DFT results

At the DFT (PBEsol) level, ZrTiO4 (space group Cm) (-2.4% biaxial strain in the (010) plane) shows a lattice parameter a of 12.38 Å, a unit-cell parameter b of 3.931 Å, a c of 6.621 Å, a density ρ of 4.371 g/cm^3, an average nearest-neighbour interatomic distance of 1.895 Å and a shortest Ti nearest-neighbour distance of 1.756 Å. In the lab, unstrained ZrTiO4 (orthorhombic, Pbcn) shows a density of 5.15 g/cm³ (theoretical density from unit cell).
According to r2SCAN meta-GGA, Ta2O5 (space group Cmmm) (-0.8% uniaxial strain along [100]) has a hole effective mass (harmonic mean over directions) of 2.125 m₀, a ΔE vs. the undeformed cell of 0.790 meV/atom and a uniaxial stress (+ tensile, − compressive) of -2.147 GPa.
According to GFN1-xTB (tight binding), TiO2 (space group P3_221) (-1.6% biaxial strain in the (0001) plane) has a cell volume per atom of 17 Å^3/atom. In the lab, unstrained TiO2 (P42/mnm) shows a volume of 10.39 Å³/atom (diffraction).
At the DFT (PBEsol) level, HfZrO4 (space group Pmmn) (remark: doubtful) shows a hole effective mass (harmonic mean over directions) of 1.679 m₀.
According to MACE-MPA-0 (machine-learned potential), Al4AsPSe3 (space group P-6m2) has a frequency of the lowest Γ-point optical mode (negative values denote imaginary frequencies) of -59.86 cm-1.
At the DFT (PBE) level, InGaP2 (space group P3m1) (+4.5% biaxial strain in the (0001) plane) shows a frequency of the lowest Γ-point optical mode (negative values denote imaginary frequencies) of 48.63 cm-1.
According to DFT (PBE), Ba2TiPbO6 (space group P4/mmm) (at 7.5 GPa) has a cell volume per atom of 14 Å^3/atom.
According to DFT (PBE), a two-dimensional structure of SnGeRhVTe6 (+1.2% biaxial strain in its plane) has a net spin moment of 0.2 μB per atom.
At the DFT (PBE) level, CuZn4 (space group C2/m) (+3% uniaxial strain along [100], other dimensions held) shows a DOS within ~0.2 eV of E_F of 0.193 states/eV per atom and a uniaxial stress (+ tensile, − compressive) of 4.359 GPa.
At the DFT (PBEsol) level, WMoN2 (space group P-3m1) (remark: without LO-TO splitting) shows a top zone-centre optical mode of 635 cm-1.
According to PBE+D3(BJ), Mg2Cd2ZnHgTe6 (space group C2) (-0.5% biaxial strain in the (100) plane) has a theoretical smallest direct gap of 0.806 eV.
At the DFT (PBE) level, 4H-Ge (+2.4% biaxial strain in the (0001) plane) shows a lattice parameter a of 4.171 Å, a c of 13.23 Å, a density ρ of 4.840 g/cm^3, an average nearest-neighbour interatomic distance of 2.509 Å, a shortest Ge nearest-neighbour distance of 2.495 Å and a longest Ge–neighbour distance in the first coordination sphere of 2.537 Å. Experimentally, unstrained Ge (4-layer polytype, P63/mmc) has a = 3.99, c = 13.107 Å (powder X-ray diffraction refinement). Experimentally, unstrained Ge (diamond, Fd-3m) has a density of 5.35 g/cm³ (293 K).
According to DFT (PBE), TiNbO4 (space group P2_1) has a density ρ of 4.844 g/cm^3, an average nearest-neighbour interatomic distance of 1.969 Å, a lattice parameter a of 3.688 Å, a unit-cell parameter b of 4.872 Å, a c of 7.866 Å and a ∠(a, c) of the conventional cell of 96.55 deg.
According to HSEsol, TiHf2O6 (space group C222) (+1.2% shear strain between [100] and [010]) (remark: doubtful: it includes the strain energy of another functional's geometry) has a ΔE vs. the undeformed cell of 0.192 meV/atom.
At the PET-OMAD-S (machine-learned potential) level, HgLi5 (space group P-6m2) shows an E_f of -0.1 eV/atom.
According to r2SCAN meta-GGA, HfTi6N7 (space group I4/mmm) has a DOS within ~0.4 eV of E_F of 0.410 states/eV per atom.
At the DFT-LDA level, wurtzite CdS (space group P63mc) (-0.8% biaxial strain in the (0001) plane) shows a cell volume per atom of 24 Å^3/atom. When unstrained CdS (P63mc) is measured, the volume is 25.12 Å³/atom (diffraction).
At the DFT (PBEsol) level, HfN (space group P63mc) shows an E_f of -1.4 eV/atom. Measurements on HfN (Fm-3m) find a formation enthalpy of -369.2 kJ/mol (298.15 K).
According to PBE+D3(BJ), W3MoTe8 (space group Pm) (+2% biaxial strain in the (001) plane) has a lattice parameter a of 6.401 Å, a unit-cell parameter b of 3.558 Å, a c of 13.23 Å, a density ρ of 9.218 g/cm^3, an average nearest-neighbour interatomic distance of 2.749 Å and a shortest W nearest-neighbour distance of 2.708 Å.
At the DFT (PBEsol) level, AlTaO4 (space group C2/c) shows a frequency of the lowest Γ-point optical mode (negative values denote imaginary frequencies) of 112.3 cm-1.
According to DFT (PBE), Ge3Sn2C3 (space group P3m1) (+3.6% uniaxial strain along [0001]) has a theoretical electronic band gap of 0.0 eV.
At the DFT-LDA level, GaAlSb2 (space group Cm) (+2.4% biaxial strain in the (001) plane) (remark: doubtful) shows a ΔE vs. the undeformed cell of 9.620 meV/atom.
At the vdW-DF2 level, SbGaP2 (space group P3m1) (at 6 GPa) shows a DOS within ~0.2 eV of E_F of 0.157 states/eV per atom and a mean Fermi velocity ⟨v_F⟩ of 5.276 10⁵ m/s.
According to DFT (PBE), ScGeSbTe4 (space group I-4m2) (+1.5% biaxial strain in the (001) plane) (remark: doubtful) has a ΔE vs. the undeformed cell of 5.334 meV/atom.
According to DFT (PBE), WMoGe2Si2 (space group P4mm) (+0.5% uniaxial strain along [110]) has an average transverse strain of -0.072 %.
According to r2SCAN+rVV10, HfSiC2 (space group P6_3mc) has a theoretical smallest direct gap of 1.354 eV.
At the DFT (PBEsol) level, MoWS6 (space group P4mm) shows a DOS within ~0.2 eV of E_F of 0.260 states/eV per atom.
According to DFT-LDA, BPO4 (space group I222) (-1.5% uniaxial strain along [100]) (remark: doubtful) has a hole effective mass (harmonic mean over directions) of 3.247 m₀.
According to DFT (PBEsol), YScN2 (space group C2/m) has an energy relative to the ordered Cm structure of -3.463 meV/atom.
According to PET-OMAD-S (machine-learned potential), Ga3AlB2N6 (space group Amm2) (remark: doubtful: it includes the strain energy of another functional's geometry) has an E_f of -0.5 eV/atom.
At the DFT (PBE) level, InGaAlSb3 (space group P3m1) (+6.75% shear strain between [1-100] and [0001]) shows an average nearest-neighbour interatomic distance of 2.716 Å, a shortest Ga nearest-neighbour distance of 2.705 Å and a longest Ga–neighbour distance in the first coordination sphere of 2.747 Å.
At the DFT (PBE) level, Fe8Ni4As5 (space group I4/m) shows a net spin moment of 0.9 μB per atom.